compound, space group, case, lab value, functional, remark, result
NaVO2(SeO4)·H2O, #14, -, -, HSE06, -, volume 12.4 Å³/atom
GaNaO6Si2 clinopyroxene, -, -, "volume = 10.44 Å³/atom (296 K, diffraction)", HSE06, -, volume 10.5 Å³/atom
B2GeNiO6, #148, -, -, r²SCAN+U, -, shear modulus 111 GPa; Young's modulus 281 GPa
CaO6Sb3, #148, -, -, "r²SCAN+rVV10, from the optical spectrum", -, plasma energy of the free electrons 0.99 eV
In, #139, "gap: HSE06, wavelength: 365, period: 100, width: 30, height: 150", -, "PBEsol, with independent particles", -, film's refractive index n at 365 nm 0.41; film's extinction coefficient k at 365 nm 3.78
CrV5, #65, -, -, r²SCAN, -, formation energy 0.02 eV/atom
Al2C3N6(11-20), #167, -, -, r²SCAN+rVV10, -, surface energy 0.81 J/m2
LaO4Y, #8, -, -, r²SCAN, -, formation energy -3.16 eV/atom
PtTe5(1 0 0), #10, -, -, r²SCAN, -, surface energy 0.25 J/m2
GeO6Se2, #14, -, -, r²SCAN, -, formation energy -1.12 eV/atom
ThSn2, Cmcm, -, volume = 27.79 Å³/atom (diffraction), r²SCAN+rVV10, -, volume 28.2 Å³/atom
CaGeSe2, Pm, -, -, Boltzmann equation in r²SCAN+rVV10, -, "share of the lattice thermal conductivity that is tunnelling between modes at 300 K by the Boltzmann equation in r2SCAN 2.71 %; ratio of the best direction's lattice thermal conductivity to the worst's at 300 K by the Boltzmann equation in r2SCAN 1.47; lattice thermal conductivity in its worst direction at 300 K by the Boltzmann equation in r2SCAN 3.83 W/(m K); mean width of the phonons, as a share of their frequency, at 300 K by the Boltzmann equation in r2SCAN 1.94 %; mean lattice thermal conductivity at 300 K by the Boltzmann equation in r2SCAN 4.44 W/(m K)"
ordered In0.5Al0.5N, #122, temperature: 300, -, Boltzmann equation in the hybrid HSE06, -, "mean lattice thermal conductivity in HSE06 at 300 K 58.8 W/(m K); lattice thermal conductivity in its worst direction at 300 K by the Boltzmann equation in HSE06 54.48 W/(m K); ratio of the best direction's lattice thermal conductivity to the worst's at 300 K by the Boltzmann equation in HSE06 1.12; mean width of the phonons, as a share of their frequency, at 300 K by the Boltzmann equation in HSE06 0.36 %; share of the lattice thermal conductivity that is tunnelling between modes at 300 K by the Boltzmann equation in HSE06 0.29 %"
Hf5CuPb3, P63/mcm, -, -, r²SCAN, -, shear modulus 64 GPa; Young's modulus 162 GPa
Ag2GeHgS3Se(0 0 1), #8, -, -, r²SCAN, -, surface energy 0.28 J/m2
Ba4CaMn2MoO12, R3m, -, -, r²SCAN+U, -, formation energy -2.72 eV/atom
Co2GaV, #225, -, "net moment = 0.5 μB/atom (at 2 K, by magnetometry, on a single crystal)", r²SCAN, -, magnetic moment 0.50 μB/atom
Mg4TeSe3, R3m, -, -, r²SCAN, -, lattice thermal conductivity in its best direction at 300 K by the Boltzmann equation in r2SCAN 14.64 W/(m K)
Ba3Dy4O9, #155, -, -, r²SCAN0, 4f moments left out, magnetic moment 0.00 μB/atom
anti-CdI2-type OTi2, #164, -, -, r²SCAN with the coupling to phonons, -, Sommerfeld coefficient γ in r2SCAN 2.72 mJ/(mol K²)
AlIn2N3, #8, -, -, r²SCAN, -, formation energy -0.52 eV/atom
CaZn2BeO4, I-42m, -, -, DD-r²SCANH with spin-orbit coupling, -, excess of the least direct gap over the band gap by DD-r2SCANH 0.00 eV
O8SiZr3, #215, -, -, DD-r²SCANH with spin-orbit coupling, -, theoretical band gap 6.38 eV
Zr3SnO8, P-1, -, -, r²SCAN, -, formation energy -3.23 eV/atom
Mg3NiO4, #221, -, -, Boltzmann equation in r²SCAN, -, "mean width of the phonons, as a share of their frequency, in r2SCAN at 300 K 0.8 %"
ordered AgIn0.5Ga0.5Se2, #82, -, -, G₀W₀@r²SCAN, -, "complexity factor of the electrons by G0W0 0.9; electron mass by G0W0, in the lightest direction 0.11 mₑ; electron mass by G0W0, in the heaviest direction 0.11 mₑ; assured complexity factor of the electrons by G0W0 0.9; assured density-of-states mass of the electrons by G0W0 0.11 mₑ"
Er11Ir4Tl9, Cmmm, (100) surface, -, r²SCAN, -, work function 3.11 eV
HKS, #11, -, -, r²SCAN, -, volume 23.1 Å³/atom
Mg2N2Sr, #164, -, -, r²SCAN, -, lattice thermal conductivity along a at 300 K by the Boltzmann equation in r2SCAN 12.05 W/(m K); lattice thermal conductivity along b at 300 K by the Boltzmann equation in r2SCAN 12.05 W/(m K); lattice thermal conductivity along c at 300 K by the Boltzmann equation in r2SCAN 7.96 W/(m K); free path beyond which half of the heat is carried at 300 K by the Boltzmann equation in r2SCAN 45.8 nm; mean lattice thermal conductivity with one isotope of each element at 300 K by the Boltzmann equation in r2SCAN 10.87 W/(m K); share of the heat-carrying phonons' scattering that is by four-phonon collisions at 300 K by the Boltzmann equation in r2SCAN 7.0 %
Y2InSn3, Amm2, spin-orbit: if heavy, -, "the Boltzmann equation for a metal (on r²SCAN's electron-phonon coupling, with PBEsol's spin-orbit correction)", -, "phonon-limited resistivity at 300 K in r2SCAN, with any correction for spin-orbit coupling 30.73 μΩ cm; phonon-limited resistivity at 300 K along the best direction 22.01 μΩ cm; ratio of the highest to the lowest resistivity by direction 1.81; mean free path of electrons at 300 K in r2SCAN, with any correction for spin-orbit coupling 5.9 nm; Drude lifetime of the electrons at 300 K in r2SCAN, with any correction for spin-orbit coupling 7.6 fs; resistivity at 300 K of a square wire 8 nm wide in r2SCAN, with any correction for spin-orbit coupling 36.1 μΩ cm"
Hf2N3Sc, #71, -, -, r²SCAN, -, "mean linear thermal expansion at 300 K in the full quasi-harmonic approximation by r2SCAN 6.7 10⁻⁶/K; share of the positive part of the expansion at 300 K that modes with a negative Grüneisen parameter cancel, by r2SCAN 0.00 %"
MgOs2Ta, #225, -, -, r²SCAN, -, "highest vibration at Γ, without the longitudinal shift 345 cm⁻¹; lowest optical vibration 137 cm⁻¹; root-mean-square frequency of the vibrations 200 cm⁻¹"